La₄Ni₃O₁₂ (space group R3̄, rhombohedral) by r2SCAN+U => mass density 7.11 g/cm³, energy relative to competing phases 111 meV per atom
BaMgZnBi₂ (space group P3m1, trigonal) by DFT-r2SCAN => formation energy from the elements -0.6 eV/atom
TlI (space group P63/mmc) by DFT-HSE06 => calculated band-gap energy 2.5 eV; vs experimental value: TlI (Cmcm): band gap = 2.8 eV
RbGeO(PO4) (space group Pna21) by DFT-r2SCAN => mass density 4.32 g/cm³, energy relative to competing phases -4 meV per atom, E_coh per atom 4.99 eV/atom
EuPdO₂ (space group P4/mmm, tetragonal) by DFT-r2SCAN => magnetization M 1.6 μB/atom
CuNbO₃ (space group R3c, rhombohedral) by DFT-HSE06 => calculated band-gap energy 1.8 eV; vs experimental value: CuNbO3 (C2/m): band gap = 2.0 eV (approximate value)
Ba₃Cd₂O₃S₂ (space group R3m, rhombohedral) by DFT-r2SCAN => VB-edge O(p) orbital fraction 81 %
CoAlF₅ (space group Immm, orthorhombic) by r2SCAN+U => magnetization M 0.0 μB/atom
Cu₂ZnO₄ (space group I4₁/a, tetragonal) by DFT-r2SCAN => mass density 6.30 g/cm³, energy relative to competing phases 71 meV per atom, E_coh per atom 3.81 eV/atom
IrAuCd₂H₂ (space group P4/mmm, tetragonal) by DFT-r2SCAN => compression modulus 118 GPa
Rb₂Cu₄Se₃ (space group Fmmm, orthorhombic) by r2SCAN+rVV10 => formation energy from the elements -0.4 eV/atom
Cs2CuVSe4 (space group Fddd) by DFT-r2SCAN => average volume per atom 33 Å3/atom
BaLu₂F₈ (space group I222, orthorhombic) by DFT-PBE => calculated lowest direct bandgap 6.41 eV
KNi₂Se₂ (space group I4/mmm, tetragonal) by r2SCAN+rVV10 => mass density 5.30 g/cm³, energy relative to competing phases 29 meV per atom, E_coh per atom 3.86 eV/atom, total density of states (TDOS) at EF 0.51 per eV per atom
vacancy-ordered double perovskite rubidium hexachlorostannate, gap: HSE06, wavelength: 589, thickness: 500 by an independent-particle absorption spectrum (r2SCAN, shifted to HSE06's gap) => calculated absorption onset relative to the band gap 0.49 eV, optical constant n at 589 nm 1.74, birefringence at 589 nm 0.000; vs experimental value: refractive index = 1.658 (at 589 nm)
AgH4BO4 (space group Pba2) by r2SCAN+rVV10 => formation energy from the elements -1.3 eV/atom
ScCrFeSi₂ (space group I4̄m2, tetragonal) by DFT-r2SCAN => formation energy from the elements -0.5 eV/atom
Co21Ir2B6 (space group Fm-3m) by DFT-r2SCAN => average volume per atom 10 Å3/atom
MnTcI₂Br₄ (space group P1, triclinic) by r2SCAN+U => calculated lowest direct bandgap 1.33 eV
KHCO₃ (potassium bicarbonate) (space group P2₁/c, monoclinic) by r2SCAN+rVV10 => calculated band-gap energy 5.9 eV
ordered K₀.₅Na₀.₅BS₂ (space group C2, monoclinic) by r2SCAN+rVV10 => magnetization M 0.0 μB/atom
Sr₂Mn₃As₂O₂ (space group I4/mmm, tetragonal) by DFT-r2SCAN => largest atomic magnetic moment 3.87 Bohr magnetons, magnetic polarization J 0.00 T, modulus of the electron spin polarization P(EF) 0.0 %, FM stabilisation energy against the most favourable competing order -306 meV per magnetic atom; vs experimental value: ordered moment = 3.5 μB (for Mn, 4 K, neutron powder diffraction)
Li₂Ca (space group P6/mmm, hexagonal) by DFT-r2SCAN => formation energy from the elements 0.0 eV/atom; vs experimental value: Li2Ca (P63/mmc): formation enthalpy = -8.701 kJ/mol (solution calorimetry in liquid Sn)
MnSbO4 (space group I41md) by DFT-r2SCAN => mass density 6.05 g/cm³, energy relative to competing phases 7 meV per atom, E_coh per atom 4.64 eV/atom, total density of states (TDOS) at EF 0.12 per eV per atom